MgPd3Au2 (P-3m1, #164), using the MgPd3Cu2 cell parameters by r²SCAN (remark: without LO-TO splitting) → maximum zone-center phonon frequency (no LO-TO splitting) 311 1/cm
In5AlAs6 (Pmm2, #25) by MGGAC → calculated smallest valence-to-conduction band gap at the same k-point 1.310 eV
MoRhNi (P63/mmc, #194) by GGA-PBEsol → C13 143.4 GPa, C33 501.2 GPa, C44 30.63 GPa, largest atomic spin magnetic moment 0.273 Bohr magnetons, Poisson's ratio (Hill) 0.423, polycrystalline longitudinal sound velocity 5.492 km/s
Zr2AgAl (Pmm2, #25), using the Zr2AgIn cell parameters by r²SCAN → calculated electronic band gap 0.00 eV
TaTiGe2Si2 (C2, #5), using the ZrTiGe2Si2 cell parameters by PBEsol+DMFT → largest persistent d-electron local moment in the paramagnet 0.072 Bohr magnetons, max. d-shell μ_inst 1.625 Bohr magnetons, quasiparticle mass enhancement factor m*/mb 1.051
Pb3ZnSTe3 (R3m, #160) by GGA-PBEsol → arithmetic mean of the Voigt and Reuss shear moduli 13.09 GPa, Young's modulus (Voigt–Reuss–Hill average) 36.23 GPa, C11 66.11 GPa, C12 47.87 GPa, C13 41.48 GPa, C33 74.20 GPa
Fr2AgBiBr2Cl4 (I4/mmm, #139) by GGA-PBEsol → V/N 32.3 Å³/atom
VW2 (I4/mmm, #139) by HSE (remark: without LO-TO splitting) → maximum zone-center phonon frequency (no LO-TO splitting) 326 1/cm
CoTeI (Pmmn), at 1 GPa by r²SCAN+rVV10 → distance from cobalt to the furthest atom in its first coordination sphere 2.580 Å, volume strain εV -3.728 %
NbVAl2 (I4/mmm) by PET-MAD-S 1.6 (machine-learned potential) (remark: without LO-TO splitting) → maximum zone-center phonon frequency (no LO-TO splitting) 353 1/cm
Ca3Cd2Cu2As4 (P-3m1), -0.75% biaxial strain in the (11-20) plane by HISS → calculated electronic band gap 1.21 eV
YAg2In (Fm-3m, #225) by r²SCAN → V/N 21.0 Å³/atom [observed: volume 20.66 Å³/atom (diffraction)]
zinc-blende AlAs (F-43m, #216), shear strain of +1.5% between the [001] and [110] directions by RS-DDH → calculated electronic band gap 2.05 eV [observed: unstrained AlAs (cubic, F-43m): band gap 2.16 eV (indirect)]
Ti5WCu2 (I4/mmm, #139) by PET-OMat-S (machine-learned potential) → V/N 15.6 Å³/atom
TiTa7 (P4/mmm, #123) by EAM (force field) (remark: without LO-TO splitting) → maximum zone-center phonon frequency (no LO-TO splitting) 227 1/cm
Ti4IrZn (P4/mmm, #123) by MS0 → V/N 15.7 Å³/atom
Cd5SSeTe3 (R3m) by BEEF-vdW → calculated smallest valence-to-conduction band gap at the same k-point 0.152 eV
ScRhPt2 (P4/mmm, #123) by GGA-PBEsol → V/N 15.1 Å³/atom
CsAu2PSe4 (I222), at 1.5 GPa by HSE (remark: without LO-TO splitting) → maximum zone-center phonon frequency (no LO-TO splitting) 449 1/cm
NiSn2 (Fm-3m, #225) by GGA-PBEsol → V/N 19.8 Å³/atom
BN (F-43m, #216), shear strain of +4.5% between the [110] and [001] directions by r²SCAN → avg. NN distance rNN 1.534 Å, shortest N–X distance (X in the first shell) 1.534 Å, distance from nitrogen to the furthest atom in its first coordination sphere 1.598 Å
ScGaAl2N4 (P3m1, #156), P = 3 GPa by PET-OMat-S (machine-learned potential) → V/N 11.7 Å³/atom
Cd3ZnS2Se2 (P3m1) by r²SCAN → formation energy from the elements -0.80 eV/atom
CuSi2P3 (Imm2, #44), (100) in-plane biaxial strain of -3%, no out-of-plane cell relaxation by mBEEF → energy relative to the unstrained structure 28.04 meV per atom, mean in-plane stress σ∥ (positive = tensile) -8.983 GPa
Cr2In (I4/mmm, #139) by r²SCAN (remark: without LO-TO splitting) → maximum zone-center phonon frequency (no LO-TO splitting) 352 1/cm
AsPO4 (Cmcm, #63) by r²SCAN → direction-averaged hole mass mh (harmonic mean) 0.738 mₑ
CuSeO3 (P-1, #2), P = 4 GPa by GW (G₀W₀@HSE06) (remark: not the ground state) → calculated electronic band gap 4.61 eV [observed: CuSeO3 (phase not stated) at ambient pressure: band gap 3.9 eV]
VS (P-6m2, #187), using the TiS cell parameters by r²SCAN → electronic density of states near the Fermi level (within about 0.2 eV) 0.913 states/eV per atom, ⟨vF⟩ 2.975 10⁵ m/s, Drude plasma energy ħω_p averaged over directions 4.087 eV, intraband plasma energy for polarisation parallel to the basal plane 3.658 eV, unscreened plasma frequency along c 4.832 eV, bulk resistivity × MFP, directional mean 9.972 10⁻¹⁶ Ω m²
gamma''-NbNi3, uniaxial strain ε = -1% along [001] by PET-OMat-S (machine-learned potential) → energy relative to the unstrained structure 0.717 meV per atom, axial stress under uniaxial loading (tensile positive) -1.772 GPa
HfAg5 (P4/mmm, #123), (001) biaxial strain, ε = +2% by HSE (remark: doubtful) → energy relative to the unstrained structure 4.157 meV per atom
Ti3Au (I4/mmm), on the lattice of Ti3Cu by r²SCAN → out-of-plane (c-axis) ρλ product 13.45 10⁻¹⁶ Ω m²
LaZn (Imma, #74) by PET-MAD-S 1.6 (machine-learned potential) → formation energy from the elements -0.28 eV/atom [observed: LaZn (Pm-3m): formation enthalpy -60 kJ/mol (give or take 0.053, at 298 K, by solution calorimetry in tin)]